Simulation summary

crystal; space group; case; experiment; method; remark; mean atomic volume [Å^3/atom]
Zr2TiS2Se4; P3m1; -; -; r²SCAN+D3(BJ); -; 23
Cd2Zn3Se3Te2; R3m; (11-20) plane strained biaxially by +0.5%; -; DFT-r2SCAN; -; 28
BN; P-6m2; -1.5% strain applied along the [1-100] axis; unstrained BN (F-43m): volume = 5.91 Å³/atom (diffraction); r²SCAN+rVV10; -; 9
Mg2CdZn3O6; P3m1; (10-10) plane strained biaxially by -1.6%; -; DFT-r2SCAN; -; 10
rhombohedral Al4C3; -; +3% strain applied along the [11-20] axis; unstrained Al4C3 (R-3m): volume = 11.42 Å³/atom (diffraction); DFT-PBEsol; -; 12
Co2Si; P6_3/mmc; -; Co2Si (Pnma): volume = 10.89 Å³/atom (diffraction); DFT-PBEsol; -; 10
SnGe6S3Te4; Cm; -; -; DFT-PBEsol; -; 24
TiZnGa; P-6m2; -; -; DFT-r2SCAN; -; 15
RhNiCd2; P4/mmm; -; -; DFT-HSE06; -; 16
ScSi2; P2_1/m; -; ScSi2 (P6/mmm): volume = 14.97 Å³/atom (diffraction); DFT-PBEsol; -; 16
Sc2TeS; R3m; -; -; DFT (LDA); -; 20
WAlO4; Cmmm; (010) plane strained biaxially by +3.6%; unstrained WAlO4 (C2/m): volume = 9.78 Å³/atom (diffraction); rSCAN; -; 10
TiFeIrIn; F-43m; -; -; DFT-PBEsol; -; 15
ScInZr2B4; Cmmm; -; -; DFT-PBEsol; -; 14
PdSn2; Fm-3m; -; PdSn2 (I41/acd): volume = 21.37 Å³/atom (diffraction); PET-OMAD-S (machine-learned potential); -; 22
Ru2GaAl; P4/mmm; -; -; PET-OMAD-S (machine-learned potential); -; 13
CsRbKBi; F-43m; -; -; r²SCAN+D3(BJ); -; 43
RhPdNi2Ge2; P4mm; -; -; DFT (LDA); -; 13
CsBi2F7; Cmmm; +1.5% strain applied along the [001] axis; -; DFT-r2SCAN; -; 20
Ba2MnO3; Immm; -; Ba2MnO3 (Cc): volume = 17.88 Å³/atom (diffraction); r²SCAN+rVV10; -; 17
BiSeI; Cmc21; -; BiSeI (Pnma): volume = 32.34 Å³/atom (293 K, diffraction); rVV10; -; 35
LaAgSi2; Cmcm; -; -; SevenNet-0 (machine-learned potential); -; 21
Al2CS; P-4m2; -; -; DFT (LDA); -; 15
Mg2CdZn2S5; I-4m2; +1.5% biaxial strain in the (001) plane; -; PET-MAD-S 1.6+D3(BJ) (machine-learned potential); -; 22
ScIrAg6; Fm-3m; -; -; PET-MAD-S 1.6 (machine-learned potential); -; 17
Al5Sb3As2; Cm; -; -; MACE-MPA-0 (machine-learned potential); -; 27
K2Li2ZrTe4; C222; -; -; DFT-PBEsol; -; 33
YBaCuFeO5; P4mm; +2% strain applied along the [001] axis; -; DFT-r2SCAN; not the ground state; 13
Ba4InGa5Si2; Imm2; -; -; r²SCAN+D3(BJ)-ATM; -; 28
InGaAlSb3; C222_1; -; -; DFT-r2SCAN; -; 31
BaZn2GeAl; I4mm; -; -; DFT-HSE06; -; 22
KH2SI; Pmma; -; -; DFT-r2SCAN; -; 31